Calculations on scandium mononitride [Fm-3m] (+1% uniaxial strain along [111]) with DFT-LDA yield a lattice parameter a of 4.437 Å, a theoretical density of 4.483 g/cm^3, a nearest-neighbor distance averaged over all atoms of 2.219 Å, a d_min(N–first shell) of 2.219 Å, a maximum first-shell bond length around nitrogen of 2.219 Å and a strain averaged over the two transverse directions of -0.189 %. In the lab, unstrained ScN (B1, Fm-3m) shows a density of 4.21 g/cm³. In the lab, unstrained ScN (NaCl type, Fm-3m) shows a = 4.505 Å. With DFT (PBEsol), we obtain for YCuAl [P-62m] a lattice parameter a of 7.083 Å, a lattice constant c of 3.844 Å, a theoretical density of 5.353 g/cm^3 and a nearest-neighbor distance averaged over all atoms of 2.707 Å. Experimentally, YCuAl (P-62m) has a = 7.033, c = 4.023 Å (Single-crystal X-ray diffraction). Calculations on Sn2AuPd [P-3m1] (+1.5% uniaxial strain along [0001]) with DFT (PBE) yield a lattice parameter a of 4.218 Å, a lattice constant c of 5.764 Å, a theoretical density of 10.11 g/cm^3, a nearest-neighbor distance averaged over all atoms of 2.809 Å, a d_min(Pd–first shell) of 2.787 Å and a maximum first-shell bond length around palladium of 2.882 Å. With DFT-LDA, we obtain for Al3GaSc2N6 [P3m1] a lattice parameter a of 2.977 Å, a lattice constant c of 14.47 Å, a theoretical density of 4.854 g/cm^3 and a nearest-neighbor distance averaged over all atoms of 2.077 Å. With DFT (PBE), we obtain for ordered In0.75Al0.25P0.75As0.25 [R3m] a lattice parameter a of 8.327 Å, a lattice constant c of 10.23 Å, a theoretical density of 4.374 g/cm^3 and a nearest-neighbor distance averaged over all atoms of 2.485 Å. Calculations on cesium trifluorostannate [Pm-3m] with DFT (PBEsol) yield a lattice parameter a of 4.716 Å, a theoretical density of 4.885 g/cm^3 and a nearest-neighbor distance averaged over all atoms of 2.554 Å. Calculations on zinc tin trioxide [P2/c] with DFT (PBE) yield a lattice parameter a of 7.973 Å, a b-axis lattice constant of 5.298 Å, a lattice constant c of 5.537 Å, a theoretical density of 6.592 g/cm^3, a nearest-neighbor distance averaged over all atoms of 2.023 Å and a lattice angle β of the conventional cell of 91.02 degrees. Calculations on ordered Hg0.5Cd0.5S0.5Te0.5 [P3m1] (+1.5% uniaxial strain along [11-20]) with DFT (PBEsol) yield a lattice parameter a of 4.356 Å, a lattice constant c of 7.149 Å, a theoretical density of 6.607 g/cm^3, a nearest-neighbor distance averaged over all atoms of 2.616 Å, a d_min(S–first shell) of 2.547 Å and a maximum first-shell bond length around sulfur of 2.616 Å. With DFT (PBE), we obtain for ordered Mg0.25Cd0.25Zn0.5O [P-42m] a lattice parameter a of 4.753 Å, a lattice constant c of 4.713 Å, a theoretical density of 5.171 g/cm^3 and a nearest-neighbor distance averaged over all atoms of 2.027 Å. Calculations on Zn4MgCaAs4 [P2/m] (-3.6% biaxial strain in the (001) plane) with DFT (PBEsol) yield a lattice parameter a of 6.554 Å, a b-axis lattice constant of 3.938 Å, a lattice constant c of 7.220 Å, a theoretical density of 5.575 g/cm^3, a nearest-neighbor distance averaged over all atoms of 2.539 Å and a d_min(Zn–first shell) of 2.448 Å. With DFT (PBEsol), we obtain for Sn2ZrTiO6 [P4/mmm] (at 8 GPa) a lattice parameter a of 3.984 Å, a lattice constant c of 7.885 Å, a theoretical density of 6.271 g/cm^3, a nearest-neighbor distance averaged over all atoms of 2.103 Å, a d_min(Ti–first shell) of 1.873 Å and a maximum first-shell bond length around titanium of 1.992 Å. With DFT (PBEsol), we obtain for Ba3SnS5 [I4/mcm] a lattice parameter a of 8.358 Å, a lattice constant c of 14.37 Å, a theoretical density of 4.572 g/cm^3, a nearest-neighbor distance averaged over all atoms of 2.723 Å, a d_min(Sn–first shell) of 2.363 Å and a maximum first-shell bond length around tin of 2.363 Å. With r2SCAN meta-GGA, we obtain for In2AsSb [P3m1] a lattice parameter a of 4.468 Å, a lattice constant c of 7.364 Å, a theoretical density of 5.560 g/cm^3 and a nearest-neighbor distance averaged over all atoms of 2.700 Å. Calculations on trigonal GST-225 (-1.6% biaxial strain in the (0001) plane) with rVV10 yield a lattice parameter a of 4.279 Å, a lattice constant c of 17.66 Å, a theoretical density of 6.088 g/cm^3, a nearest-neighbor distance averaged over all atoms of 3.024 Å, a d_min(Te–first shell) of 3.013 Å and a maximum first-shell bond length around tellurium of 3.239 Å. Experiment gives unstrained Ge2Sb2Te5 (hexagonal, P-3m1) a = 4.216, c = 17.174 Å. Experiment gives unstrained Ge2Sb2Te5 (trigonal, P-3m1) a density of 6.441 g/cm³ (X-ray density). Calculations on Na2Zn3Te4 [P-43m] (-0.5% biaxial strain in the (111) plane) with DFT-LDA yield a lattice parameter a of 6.339 Å, a theoretical density of 4.905 g/cm^3, a nearest-neighbor distance averaged over all atoms of 2.726 Å, a d_min(Na–first shell) of 2.717 Å, a maximum first-shell bond length around sodium of 2.776 Å and a strain perpendicular to the (111) plane of 0.681 %. With DFT (PBE), we obtain for Ga3Ni12Hf [P4/mmm] a lattice parameter a of 3.633 Å and a lattice constant c of 14.28 Å. Calculations on a sheet of ordered W0.5Mo0.5Te2 with DFT (PBEsol) yield a lattice parameter a of 3.412 Å, a b-axis lattice constant of 6.258 Å, a nearest-neighbor distance averaged over all atoms of 2.720 Å and a separation of the outermost nuclei along the surface normal of 4.132 Å. Calculations on TaZr2C3 [I4/mmm] with DFT (PBE) yield a lattice parameter a of 3.273 Å, a lattice constant c of 13.86 Å, a theoretical density of 8.934 g/cm^3 and a nearest-neighbor distance averaged over all atoms of 2.269 Å. Calculations on ordered Ta0.5Nb0.5VO5 [P4] (+1.6% uniaxial strain along [001]) with DFT (PBEsol) yield a lattice parameter a of 6.773 Å, a lattice constant c of 4.066 Å, a theoretical density of 4.770 g/cm^3, a nearest-neighbor distance averaged over all atoms of 1.735 Å, a d_min(Ta–first shell) of 1.823 Å and a maximum first-shell bond length around tantalum of 2.243 Å. With DFT (PBEsol), we obtain for TiHfN [Cmmm] (-3% biaxial strain in the (100) plane) a lattice parameter a of 7.074 Å, a b-axis lattice constant of 7.282 Å, a lattice constant c of 3.033 Å, a theoretical density of 10.22 g/cm^3, a nearest-neighbor distance averaged over all atoms of 2.100 Å and a d_min(N–first shell) of 2.076 Å. Calculations on ordered Ga0.5Al0.5As0.5Sb0.5 [R3m] with DFT (PBEsol) yield a lattice parameter a of 4.171 Å, a lattice constant c of 20.48 Å, a theoretical density of 4.736 g/cm^3, a nearest-neighbor distance averaged over all atoms of 2.508 Å, a d_min(Sb–first shell) of 2.593 Å and a maximum first-shell bond length around antimony of 2.669 Å. With r2SCAN meta-GGA, we obtain for ordered Ta0.5Nb0.5Mo0.5W0.5N2 [Pmm2] a lattice parameter a of 2.869 Å, a b-axis lattice constant of 2.907 Å, a lattice constant c of 10.07 Å, a theoretical density of 12.05 g/cm^3, a nearest-neighbor distance averaged over all atoms of 2.194 Å and a d_min(Nb–first shell) of 2.204 Å. With rev-vdW-DF2, we obtain for GeSi3C3Sn [P3m1] (at 4 GPa) a lattice parameter a of 3.184 Å, a lattice constant c of 25.08 Å, a theoretical density of 4.701 g/cm^3, a nearest-neighbor distance averaged over all atoms of 1.987 Å, a d_min(Sn–first shell) of 2.041 Å and a maximum first-shell bond length around tin of 2.245 Å. With DFT (PBEsol), we obtain for Ti2NbHfO8 [Cm] (-1.6% biaxial strain in the (100) plane) a lattice parameter a of 12.62 Å, a b-axis lattice constant of 3.840 Å, a lattice constant c of 6.568 Å, a theoretical density of 5.383 g/cm^3, a nearest-neighbor distance averaged over all atoms of 1.897 Å and a d_min(Hf–first shell) of 1.964 Å. Calculations on ordered Ge2.5Si0.5N4 [F-43m] with DFT (PBE) yield a lattice parameter a of 8.225 Å, a theoretical density of 6.008 g/cm^3, a nearest-neighbor distance averaged over all atoms of 1.899 Å, a d_min(N–first shell) of 1.828 Å and a maximum first-shell bond length around nitrogen of 2.030 Å. Calculations on Pb2ZrTiO6 [P4/mmm] with DFT (PBEsol) yield a lattice parameter a of 5.679 Å, a lattice constant c of 4.056 Å, a theoretical density of 8.245 g/cm^3 and a nearest-neighbor distance averaged over all atoms of 2.146 Å. With DFT (PBEsol), we obtain for Zr5CN4 [C2/m] (+2% biaxial strain in the (001) plane) a lattice parameter a of 10.95 Å, a b-axis lattice constant of 3.303 Å, a lattice constant c of 7.880 Å, a theoretical density of 7.047 g/cm^3, a nearest-neighbor distance averaged over all atoms of 2.277 Å and a d_min(Zr–first shell) of 2.264 Å. Calculations on ordered Hf0.25Ti0.75Ge0.5Si1.5 [P2] (+1.5% biaxial strain in the (001) plane) with DFT (PBE) yield a lattice parameter a of 5.005 Å, a b-axis lattice constant of 8.595 Å, a lattice constant c of 5.025 Å, a theoretical density of 5.633 g/cm^3, a nearest-neighbor distance averaged over all atoms of 2.601 Å and a d_min(Si–first shell) of 2.577 Å. Calculations on GeSc2SeTe3 [Imm2] (at 3 GPa) with r2SCAN meta-GGA yield a lattice parameter a of 5.702 Å, a b-axis lattice constant of 5.787 Å, a lattice constant c of 11.21 Å, a theoretical density of 5.606 g/cm^3, a nearest-neighbor distance averaged over all atoms of 2.743 Å and a mean Sc-site bond distance (CN = 6) of 2.855 Å. With DFT (PBEsol), we obtain for cubic trisodium bismuthide (at 2 GPa) a lattice parameter a of 7.394 Å, a theoretical density of 4.568 g/cm^3, a nearest-neighbor distance averaged over all atoms of 3.202 Å and a mean Na-site bond distance (CN = 8) of 3.202 Å. Experiment gives Na3Bi (hexagonal, P63/mmc) at ambient pressure a density of 3.7 g/cm³ (calculated density). Calculations on ZrSiC2 [P3m1] (+0.8% biaxial strain in the (0001) plane) with r2SCAN meta-GGA yield a lattice parameter a of 3.337 Å, a lattice constant c of 16.78 Å, a theoretical density of 4.412 g/cm^3, a nearest-neighbor distance averaged over all atoms of 1.989 Å, a d_min(C–first shell) of 1.879 Å and a maximum first-shell bond length around carbon of 2.210 Å. Calculations on ReMo3S6Se2 [Cm] (-0.75% biaxial strain in the (100) plane) with PBE+D3(BJ) yield a lattice parameter a of 25.13 Å, a b-axis lattice constant of 3.136 Å, a lattice constant c of 5.469 Å, a theoretical density of 6.500 g/cm^3, a nearest-neighbor distance averaged over all atoms of 2.410 Å and a d_min(Re–first shell) of 2.368 Å.